tetragonal gallium aluminum nitride (GaAl$_{3}$N$_{4}$) (P$\bar{4}$m2), -1.2% equibiaxial strain in (001) | hybrid DFT (HSE06) | calculated lowest direct bandgap 4.657 eV [experiment: Al0.75Ga0.25N (alloy, wurtzite, P63mc): band gap 5.25 eV (film, 300 K, deep-UV photoluminescence)]
orthorhombic Al$_{2}$S$_{2}$Se (Imm2), at the lattice parameters of Ga$_{2}$S$_{2}$Se | mBJ | calculated lowest direct bandgap 2.168 eV
monoclinic rubidium lithium magnesium oxide (RbLiMgO$_{2}$) (C2/m) | SCAN+rVV10 | calculated lowest direct bandgap 4.064 eV
orthorhombic lead tin oxide (PbSnO$_{3}$) (Cmcm) | r2SCAN+rVV10 | calculated lowest direct bandgap 2.604 eV [experiment: PbSnO3 (Fd-3m): band gap 2.8 eV (powder, UV-vis diffuse reflectance)]
cubic lithium silver hafnium selenide (LiAg$_{3}$HfSe$_{4}$) (P$\bar{4}$3m) | r2SCAN+SOC | calculated lowest direct bandgap 1.938 eV
3R-GaSe, +1.6% [1$\bar{1}$00] uniaxial strain | rev-vdW-DF2 | calculated lowest direct bandgap 0.586 eV [experiment: unstrained GaSe (R3m): band gap 2.1 eV (Photoluminescence)]
orthorhombic indium gallium nitride (InGaN$_{2}$) (Pmc2$_{1}$) | DFT (LDA) | calculated lowest direct bandgap 0.637 eV [experiment: In0.5Ga0.5N (alloy, wurtzite, P63mc): band gap 1.75 eV (film, 295 K, optical absorption)]
BaTa2As2O11 (R-3m) | evGW@r2SCAN | calculated lowest direct bandgap 5.673 eV
cubic vanadium cobalt silicide (VCoSi) (F$\bar{4}$3m), +1.6% equibiaxial strain in (001) | hybrid DFT (HSE06) | calculated lowest direct bandgap 1.726 eV
monoclinic Y$_{2}$BiSbTe$_{6}$ (Pm) | hybrid DFT (HSE06) | calculated lowest direct bandgap 1.005 eV
rhombohedral SbN$_{9}$ (R$\bar{3}$), pressure: 8 GPa | ωB97X | calculated lowest direct bandgap 7.092 eV
cubic Li$_{3}$PSe$_{4}$ (P$\bar{4}$3m), at the lattice parameters of Li$_{3}$PS$_{4}$ | hybrid DFT (HSE06) | calculated lowest direct bandgap 3.022 eV
rhombohedral NaNCO (R3m), pressure: 5 GPa | HSE06@PBE | calculated lowest direct bandgap 6.312 eV
α-SrSiO3 (C2/c), +3.6% biaxial strain in the (001) plane | OFR2 | calculated lowest direct bandgap 4.526 eV
Ag2CdSiSe3Te (Cm), +3% biaxial strain in the (100) plane | DFT (LDA) (remark: doubtful: the gap is so narrow that the bands may be crossed or inverted) | calculated lowest direct bandgap 0.173 eV
orthorhombic yttrium tantalum oxide (YTaO$_{4}$) (Cmc2$_{1}$), at the lattice parameters of LaTaO$_{4}$ | r2SCAN+rVV10 | calculated lowest direct bandgap 4.305 eV [experiment: unstrained YTaO4 (C2/c): optical gap 5.0 eV (single crystal, absorption edge from Tauc plots of polarized transmittance)]